Simulation summary

DFT-PBE gives a neutral V_F center (next to 3 F, 2 Lu and 1 Y) in YLuF6 (P2/m, no. 10) (32-atom cell) a calculated widest band gap in the vicinity of the Fermi level of 5.080 eV and a calculated energy separation between the highest filled and lowest empty states of 0.789 eV.
PBE+D3(BJ) predicts that a neutral Mn vacancy in MnCl2 (Ccce) (24-atom cell) has a calculated widest band gap in the vicinity of the Fermi level of 1.201 eV and a calculated energy separation between the highest filled and lowest empty states of 0.357 eV.
HSE06@PBE predicts that HgZnSiSe4 (I-4, no. 82) has a calculated widest band gap in the vicinity of the Fermi level of 1.925 eV and a calculated energy separation between the highest filled and lowest empty states of 1.925 eV.
HSE06@PBE predicts that defect chalcopyrite HgGa2Se4 (I-4) has a calculated widest band gap in the vicinity of the Fermi level of 1.780 eV and a calculated energy separation between the highest filled and lowest empty states of 1.780 eV. Measurements on it find a band gap of 1.95 eV (300 K, unpolarized, optical absorption).
HSEsol gives InTe (R3m, no. 160) (under +1.2% of biaxial strain in the (0001) plane) a calculated widest band gap in the vicinity of the Fermi level of 0.383 eV and a calculated energy separation between the highest filled and lowest empty states of 0.383 eV. In the lab, unstrained InTe (I4/mcm) shows a band gap of 0.22 eV (polycrystal, optical absorption).
DFT-PBEsol predicts that a neutral V_Zn center (next to 3 S and 1 Se) in ordered Cd0.5Zn0.5Se0.5Te0.25S0.25 (P3m1, no. 156) (32-atom cell) (remark: doubtful: the moment doesn't fit the electron count, so bands are partly filled on this k-mesh) has a calculated widest band gap in the vicinity of the Fermi level of 0.929 eV and a calculated energy separation between the highest filled and lowest empty states of 0.000 eV.
DFT-PBE predicts that ScGaO3 (R3c) has a calculated widest band gap in the vicinity of the Fermi level of 3.569 eV and a calculated energy separation between the highest filled and lowest empty states of 3.569 eV.
mBJ predicts that a neutral O_i center in ordered Sn0.5Si0.5O2 (P2_1, no. 4) (24-atom cell) has a calculated widest band gap in the vicinity of the Fermi level of 4.431 eV and a calculated energy separation between the highest filled and lowest empty states of 4.431 eV.
B3LYP gives a neutral O vacancy (next to 2 Zr) in HfZrO4 (P-4m2) (24-atom cell) a calculated widest band gap in the vicinity of the Fermi level of 3.312 eV and a calculated energy separation between the highest filled and lowest empty states of 2.513 eV.
DFT-PBEsol gives a neutral V_Ag center in LaAgO2 (P6_3/mmc, no. 194) (32-atom cell) a calculated widest band gap in the vicinity of the Fermi level of 2.874 eV and a calculated energy separation between the highest filled and lowest empty states of 0.000 eV.
DFT (LDA) gives ordered Ga0.5Al0.5N (P3m1, no. 156) a calculated widest band gap in the vicinity of the Fermi level of 2.700 eV and a calculated energy separation between the highest filled and lowest empty states of 2.700 eV.
HSE06@PBE gives melilite-type Ba2ZnGe2O7 a calculated widest band gap in the vicinity of the Fermi level of 5.109 eV and a calculated energy separation between the highest filled and lowest empty states of 5.109 eV.
DFT-PBE predicts that a neutral O vacancy (site 2 of 4) in CsInMoWO8 (P3m1) (36-atom cell) has a calculated widest band gap in the vicinity of the Fermi level of 2.860 eV and a calculated energy separation between the highest filled and lowest empty states of 1.212 eV.
hybrid DFT (HSE06) predicts that Hf2Sn6PS15 (Cm) (far pair) has a calculated widest band gap in the vicinity of the Fermi level of 0.880 eV, a calculated energy separation between the highest filled and lowest empty states of 0.880 eV, a total spin magnetic moment of the cell of 2 Bohr magnetons and a highest spin moment of any atom of 0.357 Bohr magnetons.
PBEsol+D3 predicts that a neutral V_O center (site 3 of 4) in ordered Ge0.25Si0.75O2 (Pmmm, no. 47) (36-atom cell) has a calculated widest band gap in the vicinity of the Fermi level of 3.179 eV and a calculated energy separation between the highest filled and lowest empty states of 3.179 eV.
revPBE predicts that Sn substituting for In in CuPt-ordered InAlP2 (R3m) (1 in 7) has a calculated widest band gap in the vicinity of the Fermi level of 1.344 eV and a calculated energy separation between the highest filled and lowest empty states of 0.000 eV. When In0.5Al0.5P (zincblende random alloy, F-43m) is measured, the smallest direct gap is 2.6 eV (film, low-temperature optical absorption).